With r2SCAN+U, we obtain for V4NF5 (I41/amd) a largest site-resolved magnetic moment of 2.23 Bohr magnetons, a saturation magnetisation μ_0M_s of 0.00 T and an energy advantage of parallel spin alignment over the best alternative arrangement of -218 meV per magnetic atom.

With r2SCAN meta-GGA, we obtain for V5Sn2Si (I4/mcm) a largest site-resolved magnetic moment of 1.70 Bohr magnetons, a saturation magnetisation μ_0M_s of 0.00 T, an abs((N_↑ − N_↓)/(N_↑ + N_↓)) at E_F of 0.0 % and an energy advantage of parallel spin alignment over the best alternative arrangement of -77 meV per magnetic atom.

Calculations on V6O7 (Fm-3m) with r2SCAN meta-GGA yield a largest site-resolved magnetic moment of 0.85 Bohr magnetons, a saturation magnetisation μ_0M_s of 0.02 T, an abs((N_↑ − N_↓)/(N_↑ + N_↓)) at E_F of 20 % and an energy advantage of parallel spin alignment over the best alternative arrangement of -16.4 meV per magnetic atom.

Calculations on TlPdBr3 (Pmma) with r2SCAN+rVV10 yield a largest site-resolved magnetic moment of 0.86 Bohr magnetons, a saturation magnetisation μ_0M_s of 0.00 T and an energy advantage of parallel spin alignment over the best alternative arrangement of -88.4 meV per magnetic atom.

In the lab, EuZn2Sb2 (P-3m1) shows a saturation moment per atom of 1.44 μB (trigonal CaAl2Si2-type, single crystal, in a saturating field, 2 K, SQUID magnetometry). With r2SCAN meta-GGA, we obtain for EuZn2Sb2 (P-3m1) a largest site-resolved magnetic moment of 6.89 Bohr magnetons, a saturation magnetisation μ_0M_s of 0.62 T, an abs((N_↑ − N_↓)/(N_↑ + N_↓)) at E_F of 81 % and an energy advantage of parallel spin alignment over the best alternative arrangement of 1 meV per magnetic atom.

Calculations on CrV2O4 (I41/amd) with r2SCAN+U yield a largest site-resolved magnetic moment of 3.08 Bohr magnetons, a saturation magnetisation μ_0M_s of 1.25 T and an energy advantage of parallel spin alignment over the best alternative arrangement of 19 meV per magnetic atom.

With r2SCAN+rVV10, we obtain for MnI2·2H2O (Cm) a largest site-resolved magnetic moment of 4.09 Bohr magnetons, a saturation magnetisation μ_0M_s of 0.00 T and an energy advantage of parallel spin alignment over the best alternative arrangement of -19 meV per magnetic atom.

With DFT (PBE), we obtain for NaCoPO4 (Aem2) a largest site-resolved magnetic moment of 2.32 Bohr magnetons, a saturation magnetisation μ_0M_s of 0.00 T and an energy advantage of parallel spin alignment over the best alternative arrangement of -19 meV per magnetic atom.

With r2SCAN meta-GGA, we obtain for YMnSi (I4/mmm) a largest site-resolved magnetic moment of 3.65 Bohr magnetons, a saturation magnetisation μ_0M_s of 0.00 T, an abs((N_↑ − N_↓)/(N_↑ + N_↓)) at E_F of 0.0 % and an energy advantage of parallel spin alignment over the best alternative arrangement of -85.1 meV per magnetic atom.

With r2SCAN meta-GGA, we obtain for Y3FeO6 (Amm2) a largest site-resolved magnetic moment of 3.63 Bohr magnetons, a saturation magnetisation μ_0M_s of 0.00 T and an energy advantage of parallel spin alignment over the best alternative arrangement of -110 meV per magnetic atom.

With r2SCAN meta-GGA, we obtain for Li2MnF6 (P-3m1) (remark: the magnetic order is undecided) a largest site-resolved magnetic moment of 2.45 Bohr magnetons and a saturation magnetisation μ_0M_s of 0.39 T.

Calculations on K6Lu5VO12 (R3m) with r2SCAN+U yield a largest site-resolved magnetic moment of 1.23 Bohr magnetons, a saturation magnetisation μ_0M_s of 0.00 T and an energy advantage of parallel spin alignment over the best alternative arrangement of -18 meV per magnetic atom.

Calculations on GdFe(NH2)6 (R-3) with r2SCAN+rVV10 yield a largest site-resolved magnetic moment of 6.94 Bohr magnetons and a saturation magnetisation μ_0M_s of 0.87 T.

Calculations on Mn2Ag (I4/mmm) with r2SCAN meta-GGA yield a largest site-resolved magnetic moment of 3.98 Bohr magnetons, a saturation magnetisation μ_0M_s of 0.00 T, an abs((N_↑ − N_↓)/(N_↑ + N_↓)) at E_F of 0.0 % and an energy advantage of parallel spin alignment over the best alternative arrangement of -269 meV per magnetic atom.

Calculations on NbVO3(OH) (P1) with r2SCAN+rVV10 yield a largest site-resolved magnetic moment of 1.93 Bohr magnetons, a saturation magnetisation μ_0M_s of 0.00 T and an energy advantage of parallel spin alignment over the best alternative arrangement of -7 meV per magnetic atom.

Calculations on Na5Fe3O8 (P43212) with r2SCAN+U (remark: the magnetic order is undecided) yield a largest site-resolved magnetic moment of 3.84 Bohr magnetons and an energy advantage of parallel spin alignment over the best alternative arrangement of -6.7 meV per magnetic atom.

With r2SCAN meta-GGA, we obtain for Gd3Pd3Sb2As (P3m1) a largest site-resolved magnetic moment of 7.05 Bohr magnetons, a saturation magnetisation μ_0M_s of 0.00 T and an energy advantage of parallel spin alignment over the best alternative arrangement of -5 meV per magnetic atom.

With r2SCAN+rVV10, we obtain for Cs4K2Ni2O7 (P-1) a largest site-resolved magnetic moment of 1.87 Bohr magnetons, a saturation magnetisation μ_0M_s of 0.00 T and an energy advantage of parallel spin alignment over the best alternative arrangement of -156 meV per magnetic atom.

Measurements on LaMnO3 (Pnma) find an ordered moment of 3.7 μB (for Mn). With DFT (PBE), we obtain for rhombohedral perovskite lanthanum manganese oxide a largest site-resolved magnetic moment of 3.28 Bohr magnetons, a saturation magnetisation μ_0M_s of 0.77 T, an abs((N_↑ − N_↓)/(N_↑ + N_↓)) at E_F of 93 % and an energy advantage of parallel spin alignment over the best alternative arrangement of 31 meV per magnetic atom.

With HSE06 hybrid DFT, we obtain for Al2VO4 (Imma) a largest site-resolved magnetic moment of 2.12 Bohr magnetons, a saturation magnetisation μ_0M_s of 0.00 T and an energy advantage of parallel spin alignment over the best alternative arrangement of -239 meV per magnetic atom.

Calculations on K2CoMnO4 (I-4) with r2SCAN meta-GGA yield a largest site-resolved magnetic moment of 2.82 Bohr magnetons, a saturation magnetisation μ_0M_s of 0.00 T and an abs((N_↑ − N_↓)/(N_↑ + N_↓)) at E_F of 100 %.

Calculations on USiSe (I4/mmm) with DFT (PBE) yield a largest site-resolved magnetic moment of 1.73 Bohr magnetons, a saturation magnetisation μ_0M_s of 0.00 T, an abs((N_↑ − N_↓)/(N_↑ + N_↓)) at E_F of 0.0 % and an energy advantage of parallel spin alignment over the best alternative arrangement of -22 meV per magnetic atom.

Calculations on Cr5Ga (C2/m) with HSE06+D3 yield a largest site-resolved magnetic moment of 3.09 Bohr magnetons and a saturation magnetisation μ_0M_s of 0.00 T.

With r2SCANh, we obtain for TlBa4Cu3O8 (I4/mmm) a largest site-resolved magnetic moment of 0.56 Bohr magnetons and a saturation magnetisation μ_0M_s of 0.00 T.